rutile chromium dioxide, -0.8% (110) biaxial strain | GGA-PBEsol | computed bandgap energy 0.00 eV
Zr$_4$CdAlC$_2$ [P$\bar{6}$m2] | PET-OMAD-S (machine-learned potential) | average volume per atom 17.4 Å³ per atom
KNaFeF$_4$ [Amm2], cell parameters taken from KNaMnF$_4$ | GGA-PBEsol | net spin moment 0.00 μ_B/atom
beta-magnesium arsenide, (10$\bar{1}$0) biaxial strain, ε$_∥$ = +2%, ε$_⊥$ = 0 | HSE06@PBE | computed minimum direct band gap 1.481 eV [measured: unstrained Mg3As2 (cubic, Ia-3): band gap 2.6 eV]
MgAl$_2$SnO$_6$ [R32], at 4 GPa | SCAN | computed minimum direct band gap 2.264 eV
orthorhombic-I hafnium oxide | LAK | computed bandgap energy 4.74 eV [measured: HfO2 (phase not stated): band gap 5.68 eV (approximate value)]
titanium oxyfluoride [P4/mmm], at 4.5 GPa | WC | computed bandgap energy 2.17 eV [measured: TiOF2 (cubic, Pm-3m) at ambient pressure: band gap 2.97 eV (powder, UV-Vis diffuse reflectance)]
ordered In$_{0.5}$Sc$_{0.5}$N [P3m1], at 9 GPa | LDA | computed bandgap energy 0.55 eV
β-sodium disulfide, -0.5% (0001) biaxial strain | GW (G₀W₀@PBE) | computed bandgap energy 2.93 eV
Ti$_2$NbN$_3$ [P$\bar{3}$m1], +2.4% (0001) biaxial strain | PET-OMat-S (machine-learned potential) | average volume per atom 10.3 Å³ per atom
Pb$_3$Ge$_2$Sn [P3m1] | PET-MAD-S 1.6 (machine-learned potential) | bulk elastic modulus 42 GPa
CaMgS$_2$ [P4/mmm] | GGA-PBEsol | D$_{calc}$ 2.657 g/cm3 | mean nearest-neighbor separation 2.718 angstrom